Simulation summary

With DFT-r2SCAN, we obtain for Mn2O3 [I4/m] a cell volume per atom of 12 A^3/atom. Experimentally, Mn2O3 (Ia-3) has a volume of 10.45 Å³/atom (diffraction).
With DFT-r2SCAN, we obtain for CuFe2CrS5 [P2_1/m] a cell volume per atom of 19 A^3/atom.